| formula | symmetry | system | observed | theory | remark | volume [Å³ per atom] |
|---|---|---|---|---|---|---|
| AsBi5 | Cm, No. 8 | - | - | r²SCAN+D3(BJ) | - | 34.3 |
| tetragonal SnTiO3 | P4mm | - | - | PET-OMAD-S (machine-learned potential) | - | 12.8 |
| CaRh2B2 (calcium rhodium boride) | Fddd, No. 70 | - | volume = 14.29 Å³/atom (diffraction) | PBEsol | - | 14.1 |
| Al2PSb | Pmc21 | at 2 GPa | - | LDA | - | 23.6 |
| intermetallic TaNb3 | P2/m, No. 10 | - | - | LDA | - | 17.2 |
| Mn2SnS4 | Cmmm | - | - | PET-OMat-S (machine-learned potential) | - | 20.2 |
| CuCoS2 (copper cobalt sulfide) | P21/m, No. 11 | - | - | LDA+U | - | 15.1 |
| Cu2Ag2In | Cm | - | - | PBEsol | - | 15.4 |
| intermetallic Zr3In | Pm-3n, No. 223 | - | Zr3In (Pm-3m): volume = 22.18 Å³/atom (diffraction) | TPSS | - | 22.1 |
| hcp cadmium | - | - | volume = 21.59 Å³/atom (diffraction) | HSE06 | - | 22.0 |
| InGa3As2Sb2 | Amm2, No. 38 | pressure: 4 GPa | - | B3LYP+SOC | - | 26.8 |
| WGe | P4/nmm | - | - | LDA | - | 14.8 |
| InGa2As3 (indium gallium arsenide) | I-4m2, No. 119 | - | - | SG4 | - | 24.3 |
| TlSe3Cl | R3m, No. 160 | - | - | SevenNet-l3i5 (machine-learned potential) | doubtful: it relaxed to a cell whose proportions differ from the given one's by over 8% | 31.6 |
| Cu2HgGeTe3Se | Cm, No. 8 | - | - | r²SCAN | - | 27.3 |
| Cd2HgZn3S6 | P3m1 | +2% biaxial strain in the (10-10) plane | - | r²SCAN | - | 22.9 |
| SnGe (tin germanide) | P63mc, No. 186 | - | - | GFN1-xTB (tight binding) | - | 28.3 |
| half-Heusler MnCoTe | - | - | - | HSE06 | - | 17.1 |
| KSrSb (potassium strontium antimonide) | P4/nmm, No. 129 | - | - | AM05 | - | 43.3 |
| RbYSTe | R3m, No. 160 | - | - | LAK | - | 32.9 |
| intermetallic Co3Pt6NiPd2 | P-1, No. 2 | - | - | PBEsol | - | 13.7 |
| intermetallic V2CrCo6Al3 | Immm, No. 71 | - | - | r²SCAN | - | 11.6 |
| Li6PO5I | F-43m, No. 216 | - | - | r²SCAN+D4 | - | 11.3 |
| RbKBr2F2 | Cmcm | -1.5% biaxial strain in the (100) plane | - | PBEsol+D3(BJ) | - | 23.1 |